| Formula | Symmetry | Case | Method | Result | lab value |
|---|---|---|---|---|---|
| rhombohedral SnS$_{2}$ (tin sulfide) | R-3m, no. 166 | two-dimensional (2D) nanosheet, 1 layer | HSE06+D3 | calculated smallest direct gap 2.818 eV; hole mass (harmonic mean over directions) 0.439 m_e | bulk SnS2 (CdI2 type, P-3m1): smallest direct gap 2.88 eV (single crystal, forbidden direct transitions, optical absorption) |
| monoclinic Sr$_{2}$SnS$_{3}$ (strontium tin sulfide) | C2/c, no. 15 | (001) surface, 7.9 Å film | HSE | calculated smallest direct gap 2.730 eV | - |
| rhombohedral Ba$_{2}$PdSe (barium palladium selenide) | R-3m, no. 166 | - | mBEEF | calculated smallest direct gap 1.300 eV | - |
| MgCu2Se2 | R-3m | (11-20) surface, 11.7 Å film | HSEsol | calculated smallest direct gap 1.542 eV | - |
| NaPdO6I | P312 | - | HSE | calculated smallest direct gap 3.402 eV | - |
| monoclinic Ag$_{2}$PdF$_{4}$ (silver palladium fluoride) | P2$_{1}$/c, no. 14 | - | GGA-PBEsol | calculated smallest direct gap 0.949 eV | - |
| rhombohedral Th$_{2}$S$_{2}$SeH$_{2}$ | R-3m, no. 166 | two-dimensional (2D) nanosheet, 3 layers | rVV10 | calculated smallest direct gap 2.621 eV | - |
| trigonal Mg$_{2}$HgZnTe$_{4}$ (magnesium mercury zinc telluride) | P3m1, no. 156 | (11-20) surface, 11.2 Å film | HSEsol | calculated smallest direct gap 2.120 eV | - |
| orthorhombic Ca$_{2}$SnS$_{4}$ (calcium tin sulfide) | Pbam, no. 55 | - | sX-LDA | calculated smallest direct gap 1.431 eV | - |
| monoclinic Sb$_{6}$STe$_{8}$ | Cm, no. 8 | two-dimensional (2D) nanosheet, 1 layer | HSE06+D3 | calculated smallest direct gap 1.187 eV | - |
| tetragonal Cd$_{5}$Se$_{4}$Te | I-4, no. 82 | (100) surface, 14.6 Å film | HSE | calculated smallest direct gap 1.560 eV | CdSe0.8Te0.2 (alloy, P63mc): band gap 1.56 eV (film, optical absorption) |
| half-Heusler TiIrAs | - | (110) surface, 4.2 Å film | r²SCAN | calculated smallest direct gap 0.294 eV | - |